First-principles data

Co3Al2Si3O12 in Ia-3d was studied in rVV10, where its spin moment at the Co site equals 2.55 μ_B.
Within BLYP, Cu2CoSnS4 in I-42m is found to have a spin moment at the Co site of 2.02 μ_B.
Within r2SCAN+D3, BCo in Pnma is found to have a spin moment at the Co site of 0.00 μ_B.
When Co2FeGe (Fm-3m) is measured, the ordered moment is 2.56 μB (for Fe, 5 K, powder neutron diffraction). Within revPBE+D3, Heusler Co₂FeGe in Fm3̄m is found to have a spin moment at the Co site of 1.39 μ_B and a spin moment at the Fe site of 2.83 μ_B.
Measurements on CoS2 (Pa-3) find an ordered moment of 0.9 μB (pyrite type, for Co, neutron diffraction and NMR). cattierite (CoS₂) was studied in r2SCAN+D3, where its spin moment at the Co site equals 1.03 μ_B.
When Co4Nb2O9 (P-3c1) is measured, the ordered moment is 2.32 μB (trigonal, for Co, neutron diffraction). Within BLYP, corundum-type Co₄Nb₂O₉ is found to have a spin moment at the Co site of 2.43 μ_B.
CoGe₃La in I4mm was studied in optB88-vdW, where its spin moment at the Co site equals 0.00 μ_B.
Within revPBE, CsCl-type AlCo is found to have a spin moment at the Co site of 0.00 μ_B.
Within AM05, full-Heusler Co₂FeGa is found to have a spin moment at the Co site of 1.18 μ_B and a spin moment at the Fe site of 2.73 μ_B.
Experiment gives BCo2 (I4/mcm) an ordered moment of 0.8 μB (tetragonal CuAl2-type, for Co). Within vdW-DF2, BCo₂ in I4/mcm is found to have a spin moment at the Co site of 1.11 μ_B.
Experimentally, Co2FeSi (Fm-3m) has an ordered moment of 1.2 μB (L2_1 full Heusler, for Co, 300 K, XMCD at L2). Co₂FeSi in Fm3̄m was studied in PBE, where its spin moment at the Co site equals 1.37 μ_B.
alpha-CoI₂ in P3̄m1 was studied in r2SCANh, where its spin moment at the Co site equals 2.60 μ_B.
orthorhombic Co₂Si was studied in revTPSS, where its spin moment at the Co site equals 0.54 μ_B.
Experiment gives CoPt3 (Pm-3m) an ordered moment of 1.64 μB (for Co, polarized neutron diffraction) and an ordered moment of 0.26 μB (for Pt, polarized neutron diffraction). Within LDA, CoPt₃ in Pm3̄m is found to have a spin moment at the Co site of 1.80 μ_B and a spin moment at the Pt site of 0.27 μ_B.
Within rVV10, CoGa₃ in P4₂/mnm is found to have a spin moment at the Co site of 0.00 μ_B.
In experiments on Co3O4 (Fd-3m), the ordered moment is 3.26 μB (spinel, powder, for Co, 4.2 K, neutron diffraction). cubic Co₃O₄ was studied in PBE+U, where its spin moment at the Co site equals 2.41 μ_B.
In the lab, CoPS3 (C2/m) shows an ordered moment of 3.5 μB (monoclinic layered, single crystal, for Co, 10 K, single-crystal neutron diffraction). CoPS₃ in C2/m was studied in vdW-DF3-opt2, where its spin moment at the Co site equals 0.00 μ_B.
Within vdW-DF2, Co₃S₄ in Fd3̄m is found to have a spin moment at the Co site of 1.66 μ_B.